With r²SCAN+rVV10, we obtain for a (101̄0)-oriented surface of Nb₂IrCo₃ (P6₃/mmc) (12.3 Å thin film) a density of states within about 0.2 eV of the Fermi level of 1.175 states/eV per atom. With HISS, we obtain for a film, in (100) orientation, of Cd₂HgTe₃ (t_film ≈ 14 Å, surface ∥ parent {11-20}_hex, S replacing the outermost Te) an ionization potential of 6.16 eV. With HSE06, we obtain for ScNiC₂ (P4/nmm) a theoretical band gap of 0.00 eV. Calculations on Cr(Mn) in TaMn₄Rh (F4̄3m) (1/16 substitution) with HISS (remark: doubtful: the average over energy may be far from the value at the Fermi level itself, and can even change the other way) yield a density of states within about 0.4 eV of the Fermi level of 0.418 states/eV per atom. Calculations on Sb(Pd) (site 2 of 2) in Ba₂CaPd₃O₆ (Fmmm) (1/6 substitution) with HSE06 yield a lattice constant a of 8.977 Å, a lattice constant b of 11.73 Å, a lattice constant c of 15.16 Å, a mean distance from the doped site to its 4 nearest neighbours of 2.092 Å and a change in volume per atom of 5.508 %. With vdW-DF, we obtain for Zn(Mg)× (site 1 of 2) in Mg₄LaZn₈ (C2/m) (26-atom supercell, referenced to the pure elements) (remark: doubtful: it includes the strain energy of another functional's geometry) a defect formation energy of -0.05 eV. Calculations on a 2D slab of LiSnBr₃ (Cmc2₁) (2L) with MS2 yield an ionization potential of 6.48 eV. With HSE06, we obtain for a (101)-oriented surface of WPt₅Cu₄ (P4/mmm) (10.9 Å thin film) a density of states within about 0.2 eV of the Fermi level of 0.434 states/eV per atom. Calculations on a neutral Ge vacancy (10-fold site) in Ti2SiGe3 (C222) (36-atom cell, from the pure elements) with r2SCAN yield a defect formation energy of 1.43 eV. With AM05, we obtain for V(Se)× (next to 1 Cd and 3 Mg) in Mg₂Cd₅Se₂Te₅ (Cm) (42-atom supercell, referenced to the pure elements) (remark: doubtful: it includes the strain energy of another functional's geometry) a defect formation energy of 3.82 eV. With r²SCAN+rVV10, we obtain for Mn(Pd) (10-fold site) in Pd₅S₂ (P1̄) (1/20 substitution) (remark: doubtful: it includes the strain energy of another functional's geometry) a substitution energy of -0.98 eV. Calculations on Ba2YPdO6 (Fm-3m) with r²SCAN+SOC yield a density of states within about 0.4 eV of the Fermi level of 0.757 states/eV per atom. Calculations on a (010)-oriented surface of Cs₂Li₃I₅ (C2/m) (9.3 Å thin film) with r2SCAN yield an ionization potential of 5.96 eV. With PBEsol, we obtain for a neutral Ga-on-Ir antisite in IrZnGa4 (I4/mcm) (24-atom cell) a density of states within about 0.4 eV of the Fermi level of 0.348 states/eV per atom. With vdW-DF, we obtain for Y4Sc3 (I4/mmm) a density of states within about 0.2 eV of the Fermi level of 1.645 states/eV per atom. With N12, we obtain for Ta substituting for Mg in NiAs-type MgTe (P63/mmc) (1 in 36) (remark: doubtful: the moment doesn't fit the electron count, so bands are partly filled on this k-mesh) a net spin moment of the cell of 2.499 μB and a largest spin moment on one atom of 1.265 μB. With EAM (force field), we obtain for the (0001) surface of TaCo2Ni (R-3m) (12.3 Å film) a surface energy of 2.05 J/m². With r2SCAN, we obtain for HAlSO₅ (C2/c) a theoretical widest gap near the Fermi level of 6.901 eV and a theoretical gap between filled and empty levels of 6.901 eV. Calculations on Al substituting for Sn (site 2 of 2) in Ag2Sn3Se8 (C2/m) (1 in 6) with rSCAN (remark: doubtful: it includes the strain energy of another functional's geometry) yield a substitution energy of -0.82 eV. Calculations on Mg₃ZnO₄ (C2/c) with DSH yield a theoretical widest gap near the Fermi level of 6.931 eV and a theoretical gap between filled and empty levels of 6.931 eV. Calculations on Sr₃Ga₄ (Immm) with HSE06 yield a theoretical band gap of 0.00 eV. With PET-OMat-S (machine-learned potential), we obtain for Hf₃P (I4̄) an energy of formation of -0.78 eV per atom. Calculations on V(Se)× (site 3 of 3) in gallium(III) selenide (C2/m) (30-atom supercell, Ga-rich conditions) with SOGGA11 (remark: doubtful: it includes the strain energy of another functional's geometry) yield a defect formation energy of 0.12 eV. With HSE06, we obtain for the (100) surface of Li2HgSiSe4 (I-42m) (11.4 Å film) an electron affinity of 3.53 eV. With PBEsol, we obtain for Sc(Y) in YAu₄Zn₃ (R3̄m) (1/4 substitution) a density of states within about 0.4 eV of the Fermi level of 0.366 states/eV per atom. Calculations on RbGeH3 (P21/m) with LAK yield a volume of 18.9 Å³ per atom. Calculations on a film, in (001) orientation, of Nb₂Ru (~10 Å thick) with PBEsol yield a lattice constant a of 3.186 Å, a mean distance to the nearest neighbour of 2.680 Å and a height between the outermost atoms of 7.679 Å. With r2SCAN, we obtain for a (010)-oriented surface of SrCaZnP₂ (Cmc2₁) (8.0 Å thin film) a surface energy of 0.93 J/m². Calculations on a (110)-oriented surface of Sc₄HfRu (P4/mmm) (6.8 Å thin film) with PBEsol yield a work function of 3.57 eV. Calculations on a (110)-oriented surface of CaRhN (P4/mmm) (5.0 Å thin film) with PBEsol yield a density of states within about 0.2 eV of the Fermi level of 0.383 states/eV per atom. With SOGGA, we obtain for a (100)-oriented surface of HfZrNb₂Sn₂ (I4mm) (8.0 Å thin film) a density of states within about 0.2 eV of the Fermi level of 1.254 states/eV per atom. When bulk Sr2CdTeO6 (P21/c) is measured, the band gap is 3.8 eV (powder, diffuse reflectance). Calculations on a (010)-oriented surface of Sr₂CdTeO₆ (C2/m) (8.6 Å thin film) with HSEsol yield a theoretical smallest direct gap of 2.792 eV.